{"formula": "ScTe", "sg": "P6₃/mmc", "xc": "PBEsol", "volume [A^3/atom]": 24.4, "measured": "volume = 24.71 Å³/atom (293 K, diffraction)"}
{"formula": "Sr₇Bi₃O₂", "sg": "I4/mmm", "xc": "r2SCAN", "r2SCAN plasma frequency [eV]": 1.94, "300 K resistivity of 8-nm-wide square nanowires calculated with the r²SCAN functional [μΩ·cm]": 120.5, "phonon contribution to the resistivity at 77 K (Ziman formula, r2SCAN meta-GGA) [μΩ·cm]": 19.68, "Drude relaxation time at 300 K [fs]": 13.63, "phonon-limited temperature coefficient of resistivity α (r2SCAN, 300 K) [% per K]": 0.348, "maximum-to-minimum directional resistivity ratio from the r²SCAN functional": 2.61}